DFT results

ZrCoGa<sub>5</sub> in P4/mmm, using the LuCoGa<sub>5</sub> cell parameters
functional: r2SCAN
theoretical band gap: 0.00 eV

LuCu<sub>6</sub>N<sub>8</sub> in Fm-3m, using the LuCu<sub>6</sub>O<sub>8</sub> cell parameters
functional: optB86b-vdW
remark: doubtful: the run may have ended in a false, metastable or unconverged electronic or spin state
net moment: 0.00 μB per atom

Ag<sub>3</sub>AuIn<sub>5</sub>Sn<sub>3</sub> in Cm
functional: PBEsol
density of states within about 0.4 eV of the Fermi level: 0.365 states/eV per atom

Be<sub>2</sub>SnGePAs<sub>3</sub> in P1, 1.5 GPa
functional: PBEsol
volume: 19.8 Å³ per atom

Zr3Pt2Si4 in C2/m, -0.75% biaxial strain in the (010) plane
functional: LDA
density of states within about 0.2 eV of the Fermi level: 0.300 states/eV per atom

TiZrW<sub>2</sub>C<sub>4</sub> in P2/m
functional: r2SCAN
elastic Debye temperature: 673.9 K

nitrogen dioxide (NO<sub>2</sub>) in P-1, 3 GPa
functional: HSE06+BSE
binding energy of the lowest direct exciton: 3.298 eV

La<sub>2</sub>MnRu<sub>3</sub>As<sub>4</sub> in P-4m2, using the La<sub>2</sub>MnCo<sub>3</sub>As<sub>4</sub> cell parameters
functional: PBEsol+DMFT
theoretical band gap: 0.00 eV

TiSn<sub>3</sub>S<sub>7</sub>Te in P3m1
functional: vdW-DF3-opt2
energy of formation: -0.65 eV per atom

tetragonal triuranium silicide
functional: HISS
remark: doubtful: the average over energy may be far from the value at the Fermi level itself, and can even change the other way
density of states within about 0.2 eV of the Fermi level: 0.815 states/eV per atom

C2H6N10O2 in P-1
functional: HLE16
remark: doubtful
mean electron mass: 6.90 electron masses

Ta<sub>5</sub>WMo<sub>4</sub> in P4/mmm
functional: r2SCAN+rVV10
volume: 16.5 Å³ per atom

C<sub>4</sub>H<sub>5</sub>N<sub>3</sub>O<sub>2</sub> in P1, 6 GPa
functional: rVV10
hole mass (harmonic mean over directions): 1.291 m_e

Al2CuAgO4 in P-6m2
functional: WC
remark: doubtful
hole mass (harmonic mean over directions): 6.980 m_e

SnGe<sub>2</sub>SSe<sub>2</sub> in P3m1
functional: optB88-vdW
energy of formation: -0.39 eV per atom

Mg<sub>3</sub>ScTe<sub>4</sub> in Cmmm, using the Mg<sub>3</sub>YTe<sub>4</sub> cell parameters
functional: HSE06
theoretical band gap: 0.00 eV

RbKO<sub>6</sub> in C2/m
functional: MACE-MPA-0 (machine-learned potential)
remark: doubtful: it relaxed to a cell whose proportions differ from the given one's by over 8%
energy of formation: -0.87 eV per atom

C<sub>4</sub>H<sub>6</sub>N<sub>2</sub>O<sub>4</sub> in P-1, 3 GPa
functional: r2SCAN+D3(BJ)
remark: doubtful
hole mass (harmonic mean over directions): 2.992 m_e

TaPd8 in I4/mmm
functional: PBEsol
bulk modulus: 216 GPa

Nb<sub>2</sub>Se in P4/nmm
functional: LDA
density of states within about 0.2 eV of the Fermi level: 0.672 states/eV per atom

beta-iron disilicide, under biaxial strain of +3% in the (100) plane
functional: TASK
hole mass (harmonic mean over directions): 0.293 m_e
measured: unstrained FeSi2 (Cmce): hole mass = 0.9 m_e (multi-band fit to Udono's measured conductivity)

Bi<sub>2</sub>SbS<sub>4</sub> in Imma, uniaxially strained by -2% along [100]
functional: BEEF-vdW
density of states within about 0.4 eV of the Fermi level: 0.319 states/eV per atom

Hf<sub>2</sub>VS<sub>6</sub> in R-3, 2 GPa
functional: rev-vdW-DF2
volume: 19.3 Å³ per atom

MgCdZn<sub>2</sub>S<sub>4</sub> in R3m
functional: PBEsol
mean electron mass: 0.17 electron masses